BLYP predicts that SrAg2Se2 (P-3m1, trigonal) has a formation energy of -1.00 eV/atom. DFT-PBEsol gives Zn4AsPN6 (Cm, monoclinic) a static dielectric constant of 11.1. DFT (LDA) predicts that baddeleyite-type NbNO (P2_1/c, monoclinic) has a volume of 10.2 Å³/atom. Measurements on it find a volume of 10.65 Å³/atom (diffraction). DFT-PBEsol predicts that K2MgTe2 (Ibam, orthorhombic) has a transverse speed of sound in a polycrystal of 1.469 km/s and an elastic Debye temperature of 147.3 K. rSCAN gives MgTi2C (R3m, rhombohedral) (remark: doubtful: it includes the strain energy of another functional's geometry) a formation energy of -0.56 eV/atom. AM05 gives HfNbFe (Imma, orthorhombic) (using the TaNbFe cell parameters) a density of states within about 0.2 eV of the Fermi level of 0.820 states/eV per atom. PET-OMAD-S (machine-learned potential) gives CsNa2ScCl6 (R3, rhombohedral) an elastic constant C44 of 7.82 GPa, a Poisson's ratio (Hill average) of 0.291, a longitudinal speed of sound in a polycrystal of 3.185 km/s, a transverse speed of sound in a polycrystal of 1.728 km/s and an elastic Debye temperature of 189.2 K. rMS-RPBEl predicts that LaYAl2 (P4/mmm, tetragonal) has a volume of 25.5 Å³/atom. DFT-PBEsol gives TiGaAl2 (I4/mmm, tetragonal) a bulk modulus of 113 GPa. DFT (LDA) gives Cd2SnGeAs4 (I-42m, tetragonal) a volume of 25.8 Å³/atom. AM05 predicts that ZrZnCuIn (F-43m, cubic) has a calculated band gap of 0.00 eV. rVV10 gives BiSbTe3 (C2/m, monoclinic) a volume of 35.9 Å³/atom. DFT-PBEsol gives YNbO4 (C2/m, monoclinic) (remark: without LO-TO splitting) a highest zone-center phonon frequency of 840 cm-1. When YNbO4 (M fergusonite (monoclinic), C2/c) is measured, the highest zone-centre phonon is 815 cm⁻¹ (powder, Raman-active modes only, Raman spectroscopy). LDA (VWN) gives In2GaN3 (P-3m1, trigonal) (under biaxial strain of +2% in the (0001) plane, other dimensions fixed) (remark: doubtful: the gap is so narrow that the bands may be crossed or inverted) a calculated smallest direct gap of 0.403 eV. PET-OMat-S+D3(BJ) (machine-learned potential) gives In2Ga4As3Sb3 (P3m1) (remark: without LO-TO splitting) a highest zone-center phonon frequency of 253 cm-1. DFT-PBEsol predicts that Ga2GeTe (I-42d, tetragonal) (remark: doubtful: the gap is so narrow that the bands may be inverted) has a mean electron effective mass of 0.02 m_e.